Simulation summary

hexagonal YLaH₆O₆ (space group #174) ((0001) in-plane biaxial strain of -1.2%) was studied in PET-OMat-S (machine-learned potential), where its energy relative to the unstrained cell equals 0.817 meV/atom and its mean in-plane stress, positive in tension equals -1.179 GPa.

LiLaBi2O7 (space group I-4m2) (+5.4% shear strain between [100] and [001]) was studied in PBE (remark: doubtful), where its density of states within about 0.4 eV of the Fermi level equals 0.165 states/eV per atom.

Within SevenNet-0 (machine-learned potential), rock salt NbN is found to have a volume of 11 Å³/atom. Experiment gives it a volume of 10.50 Å³/atom (diffraction).

tetragonal ordered Sr₀.₅Ba₀.₅TiO₃ (space group #123) ((001) in-plane biaxial strain of +2%) was studied in PBE0, where its calculated smallest direct gap equals 4.174 eV. Measurements on Sr0.5Ba0.5TiO3 (alloy, Pm-3m) find a smallest direct gap of 3.96 eV (film, optical transmittance).

Within r2SCAN, hexagonal CoMnY₂O₆ (space group #187) (remark: not the ground state; doubtful: it includes the strain energy of another functional's geometry) is found to have a formation energy of -2.7 eV/atom.

Within PBEsol, Co4GeSi3 (space group R3) is found to have a formation energy of -0.6 eV/atom.

Within SevenNet-0 (machine-learned potential), WMoSiN (space group Pmm2) is found to have a volume of 13 Å³/atom.

Within PET-MAD-S 1.6 (machine-learned potential), cubic ZnAu₂ (space group #227) (remark: without LO-TO splitting) is found to have a highest zone-center phonon frequency of 246 cm-1.

Within PBEsol, cubic SrCl₂ ((001)-plane biaxial strain: +2%, cell clamped out of plane) (remark: without LO-TO splitting) is found to have a highest zone-center phonon frequency of 176 cm-1.

trigonal ordered Na₀.₅Li₀.₅Se (space group #156) was studied in r2SCAN, where its mean electron effective mass equals 0.31 m_e.

Within PBEsol, orthorhombic ordered AlP₀.₅As₀.₅ (space group #46) is found to have an energy relative to the P-4m2 order of 0.727 meV/atom and a hole mass (harmonic mean over directions) of 0.289 m_e.

Within r2SCAN, monoclinic ordered Rb₀.₅K₀.₅H₂N (space group #6) (uniaxial strain ε = +0.75% along [100]) (remark: doubtful) is found to have a hole mass (harmonic mean over directions) of 1.876 m_e.

A free-standing 2D crystal of ordered W₀.₅Mo₀.₅Se₂ (uniaxial ΔL/L0 = +2.25% along the in-plane direction orthogonal to a shortest lattice vector) was studied in PBE, where its energy relative to the unstrained cell equals 5.003 meV/atom and its uniaxial stress, positive in tension equals 2.299 N/m.

Within HSE06, Si is found to have a calculated band gap of 1.2 eV. Experimentally, it has a band gap of 1.11 eV (cubic).

Within SCAN, monoclinic ordered Ta₂.₅Nb₀.₅VC₄ (space group #10) (remark: doubtful: it includes the strain energy of another functional's geometry) is found to have a formation energy of -0.6 eV/atom.

Within MACE-MPA-0 (machine-learned potential), LuInGa2O6 (space group R3) is found to have a shear modulus (Hill average) of 68.64 GPa, a Young's modulus (Hill average) of 181.7 GPa, an elastic constant C11 of 286.2 GPa, an elastic constant C12 of 143.9 GPa, an elastic constant C13 of 107.6 GPa and an elastic constant C33 of 264.5 GPa.

ZrGe2O6 (space group C222) was studied in PBE, where its mean electron effective mass equals 0.88 m_e.

hexagonal ordered InGa₀.₅Al₀.₅O₃ (space group #187) (at p = 3 GPa) was studied in GW (G0W0@PBE), where its calculated smallest direct gap equals 3.541 eV.

orthorhombic ordered Sn₀.₆₂₅Ge₀.₃₇₅O (space group #44) ((001)-plane biaxial strain: +2.25%, cell clamped out of plane) was studied in r²SCAN+rVV10, where its mean distance to the nearest neighbour equals 2.132 Å, its shortest distance from Ge to its first shell of neighbours equals 2.084 Å and its longest distance from Ge to its first shell of neighbours equals 2.085 Å.

Within PBEsol, NbO2 (space group I41/amd) is found to have a density of states within about 0.2 eV of the Fermi level of 0.246 states/eV per atom.

orthorhombic CoFeB (space group #57) (uniaxial strain ε = +1.5% along [001]) was studied in revPBE, where its net magnetic moment equals 1.1 μB/atom.

trigonal Ge₂SbGaTe₅ (space group #156) ((0001) in-plane biaxial strain of +1.2%) was studied in rev-vdW-DF2, where its volume equals 29 Å³/atom.

Within PET-OMat-S (machine-learned potential), tetragonal ReNiCa₃Se₇ (space group #107) is found to have a lowest optical phonon at the zone centre (negative if imaginary) of -75.02 cm⁻¹.

orthorhombic TaCrO₄ (space group #65) ((001) in-plane biaxial strain of -2%) was studied in PBE, where its lattice constant a equals 6.389 Å, its lattice constant b equals 6.507 Å, its lattice constant c equals 3.113 Å, its density equals 7.619 g/cm³, its mean distance to the nearest neighbour equals 1.970 Å and its shortest distance from Ta to its first shell of neighbours equals 1.960 Å.

A free-standing 2D crystal of CaO was studied in PW91, where its mean in-plane Young's modulus of the sheet equals 128.3 N/m.

CaInAs (space group P63/mmc) was studied in PBEsol, where its volume equals 25 Å³/atom.

Na3As-type Na₃P was studied in PBEsol (remark: without LO-TO splitting), where its highest zone-center phonon frequency equals 234 cm-1.

Within PBEsol, tetragonal InAgPt₂ (space group #123) is found to have an elastic Debye temperature of 266.8 K.

Within PBEsol, tetragonal W₃P (space group #121) is found to have a density of 16.79 g/cm³, a mean distance to the nearest neighbour of 2.456 Å, a lattice constant a of 9.783 Å, a lattice constant c of 4.816 Å and a mean distance from the W site to its first shell of neighbours of 2.845 Å. Measurements on it find a = 9.858, c = 4.8 Å (α-V3S type).

Within SevenNet-l3i5+D3(BJ) (machine-learned potential), hexagonal Ga₂InP₃ (space group #186) is found to have a bulk modulus of 68 GPa.

Within PBEsol, PtNi3GeSi3 (space group Pm) (+1.5% biaxial strain in the (010) plane) is found to have a volume of 13 Å³/atom.

Within MS2, ScInGaN3 (space group P3m1) (remark: doubtful) is found to have a hole mass (harmonic mean over directions) of 0.664 m_e.